DFT (r2SCAN) gives Sr3Pd4H12 (P-6m2, #187) a theoretical density of 5.14 g/cm3, a decomposition energy (negative if stable) of 66 meV per atom, a cohesive energy of 3.03 eV per atom and a N(E_F) of 0.12 per eV per atom.
r²SCAN+U predicts that NbWO5 (C2/c, #15) has a ΔE_f of -2.53 eV per atom.
r²SCAN+rVV10 gives CsZr4N5 (Cmmm) a shear modulus of elasticity of 75 GPa and a modulus of elasticity in tension of 196 GPa.
DFT (r2SCAN) gives Pt6Si2As (I4/mmm) a net magnetic moment μ of 0.00 μB per atom.
DFT (r2SCAN) predicts that the (0001) surface of In2Ti4N3 (P-3m1) has a work function of 3.90 eV.
r²SCAN+rVV10 predicts that the (0 1 0) face of Pb3Ti2W2O13 (Fmm2, #42) has a semilocal ionization energy of 8.28 eV and an electron affinity (semilocal DFT) of 7.18 eV.
hybrid DFT (HSE06) predicts that Ba11BiCu6W6O36 (P1) has a maximum atomic magnetic moment μ_max of 0.78 Bohr magnetons and a magnetization of 0.01 T.
DFT (r2SCAN) gives Ta2C (P63/mmc, #194) a volume per atom of 14.1 Å³ per atom. When Ta2C (P-3m1) is measured, the volume is 13.77 Å³/atom (293 K, diffraction).
the study of a defect (r²SCAN+rVV10, against HSE06's band edges) gives interstitial H (H_i) in Zn2Be8PoTe9 (P1, #1) a defect formation energy at mid-gap under the most favorable growth conditions of 1.61 eV.
DFT (r2SCAN) gives Ru2Ta3O10 (P42/mnm, #136) a ΔE_f of -2.42 eV per atom.
HSE06+D3 predicts that γ-GaSe has a volume per atom of 23.7 Å³ per atom. Experimentally, GaSe (P63/mmc) has a volume of 24.24 Å³/atom (diffraction).
DFT (r2SCAN) predicts that Ta2MoC3 (I4/mmm, #139) has a theoretical density of 12.55 g/cm3, a decomposition energy (negative if stable) of 95 meV per atom, a cohesive energy of 7.81 eV per atom and a N(E_F) of 0.35 per eV per atom.
DFT-PBEsol predicts that Rb2Ti3InBi4 (R-3m) has a B_0 of 28 GPa.
hybrid DFT (HSE06) predicts that Ti4SnO10 (P-1, #2) has a theoretical minimum direct band gap of 3.45 eV.
hybrid DFT (HSE06) predicts that CrBO3 (R-3c, #167) has a theoretical minimum direct band gap of 4.61 eV.
DFT (r2SCAN) predicts that Fe2Al2N (P-4m2, #115) has a ΔE_f of -0.35 eV per atom.